{"compound": "hexagonal Ti2CGe", "space_group": "P63/mmc, #194", "system": "in the Ti2CS lattice", "observed": "unstrained Ti2CGe (P63/mmc): band gap 0 eV (a metal, no gap)", "method": "r2SCAN", "theoretical bandgap [eV]": 0.00}
{"compound": "hexagonal SnInAu2", "space_group": "P-6m2, #187", "system": "in the Au2AgSn lattice", "method": "PBEsol", "theoretical bandgap [eV]": 0.00}
{"compound": "B1 BaTe", "system": "pressure: 2 GPa", "method": "PBE", "theoretical bandgap [eV]": 1.43}
{"compound": "orthorhombic SiS2", "space_group": "Ibam, #72", "method": "GW (G₀W₀@LDA)", "theoretical bandgap [eV]": 4.25}
{"compound": "rhombohedral KNbO3", "space_group": "R3m", "system": "-2.25% biaxial strain in the (0001) plane, other dimensions held", "method": "HSE06@PBE", "theoretical bandgap [eV]": 3.80}
{"compound": "trigonal ZnMgO2", "space_group": "P3m1, #156", "system": "ε_biax = +1.5% in the (0001) plane, all other strains zero", "observed": "ZnMgO2 (alloy, P63mc): band gap 4.5 eV (film)", "method": "HSE06@PBE", "theoretical bandgap [eV]": 3.50}
{"compound": "cubic ZnO", "space_group": "F-43m, #216", "system": "biaxially strained by +1.5% in the (001) plane", "observed": "unstrained ZnO (zinc blende, F-43m): band gap 3.27 eV", "method": "optB88-vdW", "theoretical bandgap [eV]": 0.83}
{"compound": "trigonal Al2InN3", "space_group": "P3m1, #156", "method": "HSE06@PBE", "theoretical bandgap [eV]": 2.31}
{"compound": "trigonal AlBaGeH", "space_group": "P3m1, #156", "method": "HSE06", "theoretical bandgap [eV]": 1.20}
{"compound": "RbLiI2", "space_group": "P4/mmm", "method": "r2SCAN", "theoretical bandgap [eV]": 3.98}
{"compound": "tetragonal Al2GaScN4", "space_group": "P4mm, #99", "method": "PW91", "theoretical bandgap [eV]": 0.77}
{"compound": "tetragonal B3N2As", "space_group": "I-4m2, #119", "system": "biaxially strained by +0.8% in the (001) plane", "method": "AM05", "theoretical bandgap [eV]": 0.79}
{"compound": "half-Heusler ScPdSb", "space_group": "F-43m", "system": "at 1.5 GPa", "observed": "ScPdSb (F-43m) at ambient pressure: band gap 0.23 eV", "method": "GLLB-SC", "theoretical bandgap [eV]": 0.22}
{"compound": "fluorite-type CoSi2", "system": "pressure: 5 GPa", "method": "vdW-DF-cx", "theoretical bandgap [eV]": 0.00}
{"compound": "hexagonal RuAl", "space_group": "P63/mmc, #194", "system": "in the AlCu lattice", "observed": "unstrained RuAl (Pm-3m): band gap 0 eV (metallic, no gap)", "method": "LDA (VWN)", "theoretical bandgap [eV]": 0.00}
{"compound": "orthorhombic HgCd2S3", "space_group": "Imm2, #44", "method": "HSE06@PBE", "theoretical bandgap [eV]": 1.45}
{"compound": "cubic LiF", "space_group": "Fm-3m, #225", "system": "pressure: 12 GPa", "observed": "LiF (rock salt, Fm-3m) at ambient pressure: band gap 13.7 eV (mostly low-temperature values)", "method": "GLLB-SC", "theoretical bandgap [eV]": 16.26}
{"compound": "trigonal Ga3P2Sb", "space_group": "P3m1, #156", "observed": "Ga3P2Sb (alloy, F-43m): band gap 1.65 eV (film)", "method": "HSE06", "theoretical bandgap [eV]": 0.51}
{"compound": "tetragonal AlInSb2", "space_group": "P-4m2, #115", "system": "biaxially strained by -2.25% in the (001) plane", "method": "LDA", "theoretical bandgap [eV]": 0.40}
{"compound": "zinc-blende ZnSe", "space_group": "F-43m, #216", "system": "ε_[001] = -1.6%, uniaxial", "observed": "unstrained ZnSe (zincblende, F-43m): band gap 2.7 eV (298 K)", "method": "PBEsol", "theoretical bandgap [eV]": 1.20}
{"compound": "rhombohedral TiSiC2", "space_group": "R3m, #160", "system": "biaxially strained by -1% in the (0001) plane", "method": "PBEsol", "theoretical bandgap [eV]": 1.20}
{"compound": "trigonal InScN2", "space_group": "P3m1, #156", "system": "biaxially strained by +2.4% in the (0001) plane", "method": "GW (G₀W₀@PBE)", "theoretical bandgap [eV]": 1.84}
{"compound": "zinc-blende InP", "observed": "band gap 1.35 eV (300 K)", "method": "GW (G₀W₀@PBE)", "theoretical bandgap [eV]": 1.17}
{"compound": "B1 NaF", "observed": "optical gap 10.71 eV", "method": "r2SCAN", "theoretical bandgap [eV]": 7.09}
{"compound": "graphite (C)", "space_group": "P63/mmc, #194", "system": "biaxially strained by +1% in the (0001) plane", "observed": "unstrained C (graphite, P63/mmc): band gap 0.0 eV (0 K)", "method": "optB88-vdW", "theoretical bandgap [eV]": 0.00}
{"compound": "trigonal MoSi2C3", "space_group": "P3m1, #156", "method": "PBEsol", "theoretical bandgap [eV]": 0.00}
{"compound": "TiNb2Ru3", "space_group": "P4/mmm", "method": "LDA", "theoretical bandgap [eV]": 0.00}
{"compound": "zinc-blende GaAs", "space_group": "F-43m, #216", "system": "ε_[110] = -1.5%, uniaxial", "observed": "unstrained GaAs (sphalerite, F-43m): band gap 1.43 eV (at Γ)", "method": "WC", "theoretical bandgap [eV]": 0.28}
{"compound": "rock-salt MgS", "space_group": "Fm-3m", "system": "+3% uniaxial strain along [110]", "method": "GW (G₀W₀@PBEsol)", "theoretical bandgap [eV]": 3.82}
{"compound": "Ge2SiC", "space_group": "P-4m2", "system": "-1% uniaxial strain along [001]", "method": "PBE+D3", "theoretical bandgap [eV]": 0.00}
{"compound": "ferroelectric TaLiO3", "observed": "band gap 4.8 eV", "method": "PBEsol", "theoretical bandgap [eV]": 3.70}
{"compound": "tetragonal AlIn2N3", "space_group": "I-4m2, #119", "method": "HSE06@PBE", "theoretical bandgap [eV]": 1.52}